Within DFT-r2SCAN, PtBeSi3 (space group R3m, rhombohedral) is found to have a net moment of 0.0 μB per atom.

Zn7BeSi4O16 (space group P2) was studied in DFT-r2SCAN, where its net moment equals 0.0 μB per atom.

Within DFT-PBEsol, RbCo2As2 (space group I4/mmm) is found to have a phonon-limited resistivity at 300 K along the best direction of 16.89 μΩ cm, a ratio of the highest to the lowest resistivity by direction of 4.88, a phonon-limited resistivity at 77 K by Ziman's formula of 3.61 μΩ cm, a rise of the phonon-limited resistivity with temperature at 300 K of 0.364 % per K, a Drude lifetime of the electrons at 300 K of 21.7 fs and a plasma energy in PBEsol of 3.13 eV.

Within DFT-r2SCAN, Li2BeSiO4 (space group I-42m) (temperature: 300) is found to have a lattice thermal conductivity in its best direction at 300 K by the Boltzmann equation in r2SCAN of 67.88 W/(m K), a mean lattice thermal conductivity with one isotope of each element at 300 K by the Boltzmann equation in r2SCAN of 57.02 W/(m K), a share of the heat-carrying phonons' scattering that is by four-phonon collisions at 300 K by the Boltzmann equation in r2SCAN of 3 % and a free path beyond which half of the heat is carried at 300 K by the Boltzmann equation in r2SCAN of 48.2 nm.

Within DFT-r2SCAN, BN (space group P42/mnm, tetragonal) is found to have an electronic permittivity of 4.36. When BN (F-43m) is measured, the electronic permittivity is 4.5.

Within the Bethe-Salpeter equation (on r²SCAN's bands), Cs2LiInCl6 (space group Fm-3m) is found to have a binding energy of the lowest singlet exciton by the Bethe-Salpeter equation of 0.939 eV, a height of the first bright exciton above the lowest singlet of 337 meV, a total oscillator strength of the first bright exciton of 1.67 per nm³ and a height of the lowest singlet exciton above the lowest triplet of 179.7 meV.

CaTcH8 (space group I4mm, tetragonal) was studied in DFT-r2SCAN, where its volume equals 9 Å³ per atom.

Within DFT-r2SCAN, Rb2PdH6 (space group Fm-3m, cubic) is found to have a strongest Raman line between 1500 and 3000 cm⁻¹ of 1966 cm⁻¹, a scattering efficiency of the strongest Raman line between 1500 and 3000 cm⁻¹ of 290.8 10⁻⁹ per cm and steradian, a scattering efficiency of all the Raman lines between 1500 and 3000 cm⁻¹, longitudinal ones aside of 389.2 10⁻⁹ per cm and steradian and a share of the strongest Raman line between 1500 and 3000 cm⁻¹ in the spectrum's area of 26 %.